scandium monotelluride (ScTe) in No. 225
functional: DFT (PBE)
volume: 25.6 Å³ per atom
experiment: ScTe (P63/mmc): volume = 24.71 Å³/atom (293 K, diffraction)

GeCSi6 in No. 146
functional: DFT (PBE)
volume: 16.1 Å³ per atom

hexagonal cadmium telluride
functional: DFT (PBEsol)
volume: 33.9 Å³ per atom
experiment: CdTe (F-43m): volume = 34.01 Å³/atom (diffraction)

GeSiO4 in No. 113, under biaxial strain of -1% in the (001) plane
functional: DFT (PBEsol)
volume: 8.5 Å³ per atom

Bi4NO4Cl in No. 12
functional: DFT-LDA
volume: 17.3 Å³ per atom

Sb8Se3Te in No. 156, under biaxial strain of -1.2% in the (0001) plane
functional: PET-OMat-S (machine-learned potential)
volume: 29.5 Å³ per atom

In2PI in No. 187, 4 GPa
functional: rev-vdW-DF2
volume: 29.9 Å³ per atom

ferroelectric lithium tantalate
functional: DFT (PBEsol)
volume: 10.6 Å³ per atom
experiment: volume = 10.57 Å³/atom (293 K, diffraction)

FeCoB2 in Pmc21
functional: SevenNet-0 (machine-learned potential)
volume: 7.8 Å³ per atom

15R-zinc sulfide
functional: DFT (r2SCAN)
volume: 19.6 Å³ per atom
experiment: volume = 19.85 Å³/atom (15-layer polytype, diffraction)

GaAlP2 in No. 160, 6 GPa
functional: revPBE+D3(BJ)
volume: 18.7 Å³ per atom

silica (SiO2) in No. 15
functional: DFT (r2SCAN)
volume: 14.4 Å³ per atom
experiment: SiO2 (P3121): volume = 12.56 Å³/atom (diffraction)

B3P2As in I-4m2, +0.5% uniaxial strain along [100]
functional: GFN1-xTB (tight binding)
volume: 12.4 Å³ per atom

WRe in Pm-3m, at 16 GPa
functional: DFT (PBE)
volume: 14.9 Å³ per atom

berndtite (tin disulfide) in No. 164, +1% [1-100] uniaxial strain
functional: PBE+D3(BJ)
volume: 22.6 Å³ per atom

ZrGa2-type TiAl2, +0.75% [001] uniaxial strain
functional: DFT (PBEsol)
volume: 15.6 Å³ per atom
experiment: unstrained TiAl2 (Cmmm): volume = 16.09 Å³/atom (diffraction)

K2Zn6O7 in P42/mnm
functional: DFT (PBEsol)
volume: 13.0 Å³ per atom
experiment: K2Zn6O7 (P42nm): volume = 13.20 Å³/atom (diffraction)

InAlMgO4 in No. 160
functional: SevenNet-0 (machine-learned potential)
volume: 11.5 Å³ per atom

Ti4WC5 in No. 166, +2% [0001] uniaxial strain
functional: GFN1-xTB (tight binding)
volume: 9.6 Å³ per atom

Zn2PbAs in No. 6
functional: MACE-MPA-0 (machine-learned potential)
remark: doubtful
volume: 22.0 Å³ per atom

rock-salt silicon carbide
functional: DFT (PBE)
volume: 8.4 Å³ per atom
experiment: SiC (R3m): volume = 10.35 Å³/atom (diffraction)

SnGe2N4 in No. 74
functional: DFT (PBEsol)
volume: 11.0 Å³ per atom

In3Ga3WO12 in No. 146
functional: PET-OMat-S (machine-learned potential)
volume: 11.8 Å³ per atom

Sn2CSi5 in Pm
functional: PET-OMat-S (machine-learned potential)
volume: 20.7 Å³ per atom